Q: What does LDA give for an atomically thin sheet of MoS$_2$ (biaxial in-plane strain ε = +3.6%)?
A: The lowest optical phonon frequency at Γ (imaginary shown as negative) is 278.5 1/cm.

Task: estimate the GGA-PBEsol result for InGa3N4 [P63mc] (+3.38% shear strain between [1-100] and [0001]).
Answer: lowest optical phonon frequency at Γ (imaginary shown as negative) 100.9 1/cm

Q: What does SevenNet-0 (machine-learned potential) give for B2 CoGa [Pm$\bar{3}$m, #221] (under biaxial strain of +2% in the (110) plane)?
A: The lowest optical phonon frequency at Γ (imaginary shown as negative) is 155.3 1/cm.

Q: What does vdW-DF-cx give for rhombohedral Hf$_2$S$_6$Zr [R$\bar{3}$, #148]?
A: The lowest optical phonon frequency at Γ (imaginary shown as negative) is 55.13 1/cm.

Q: What does PET-OMat-S (machine-learned potential) give for rhombohedral AgPd$_3$Sn [R3m, #160]?
A: The lowest optical phonon frequency at Γ (imaginary shown as negative) is 33.84 1/cm.

Task: estimate the GGA-PBE result for alpha-HNaO (remark: doubtful).
Answer: lowest optical phonon frequency at Γ (imaginary shown as negative) -191.8 1/cm

Q: What does MACE-MPA-0 (machine-learned potential) give for tetragonal AlBiO$_6$Pb$_2$ [P4/mmm, #123]?
A: The lowest optical phonon frequency at Γ (imaginary shown as negative) is -124.4 1/cm.

Task: estimate the PET-OMat-S (machine-learned potential) result for tetragonal AlRu$_2$Ta [P4/mmm, #123] (+3.6% shear deformation between [100] and [001]).
Answer: lowest optical phonon frequency at Γ (imaginary shown as negative) 125.7 1/cm

Task: estimate the PET-OMAD-S+D3(BJ) (machine-learned potential) result for rhombohedral BiSbSeTe$_2$ [R3m, #160] (under biaxial strain of +0.75% in the (0001) plane).
Answer: lowest optical phonon frequency at Γ (imaginary shown as negative) 49.96 1/cm

Task: estimate the GGA-PBE result for orthorhombic ordered W$_{0.5}$Mo$_{0.5}$O$_3$ [Amm2, #38] (under 1.5 GPa).
Answer: lowest optical phonon frequency at Γ (imaginary shown as negative) 74.80 1/cm, mean electronic dielectric constant ε$_∞$ 5.817 and mean long-wavelength refractive index 2.412

Task: estimate the GGA-PBE result for orthorhombic AsGaInP [Pmm2, #25] (+1.2% strain applied along the [010] axis).
Answer: lowest optical phonon frequency at Γ (imaginary shown as negative) 62.98 1/cm

Q: What does bond-order (force field) give for rhombohedral ordered Cd$_{0.5}$Zn$_{0.5}$Te [R3m, #160] (under biaxial strain of +1% in the (0001) plane)?
A: The lowest optical phonon frequency at Γ (imaginary shown as negative) is 62.46 1/cm.

Task: estimate the GGA-PBEsol result for 6H-CSi [P6$_3$mc, #186] (initial space group P63mc, form 2).
Answer: lowest optical phonon frequency at Γ (imaginary shown as negative) 139.5 1/cm, mean electronic dielectric constant ε$_∞$ 7.167, mean long-wavelength refractive index 2.677 and birefringence (n$_e$ − n$_o$) 0.048
In experiments on it, the electronic permittivity is 6.7 (6H, 300 K), the refractive index is 2.6 (6H, visible range) and the size of the birefringence is 0.043 (6-layer polytype, at 589 nm, Thibault's sodium-light value).

Q: What does PBE+D3(BJ) give for CuPt-ordered In2PAs [R3m] (+1% uniaxial strain along [0001], other dimensions held)?
A: The lowest optical phonon frequency at Γ (imaginary shown as negative) is 44.16 1/cm.

Task: estimate the r²SCAN result for BaSrTi2O6 [Cm] (+4.5% biaxial strain in the (001) plane).
Answer: lowest optical phonon frequency at Γ (imaginary shown as negative) 79.63 1/cm, mean electronic dielectric constant ε$_∞$ 4.835 and mean long-wavelength refractive index 2.199
Experiment gives Ba0.5Sr0.5TiO3 (alloy, Pm-3m) an electronic permittivity of 5.37 (298 K, square of refractive index, film deposited at 0% OMR, refractive index squared) and a refractive index of 2.37 (film, at 600 nm, 298 K).

Q: What does LDA give for Al2NP [R3m]?
A: The lowest optical phonon frequency at Γ (imaginary shown as negative) is 149.6 1/cm.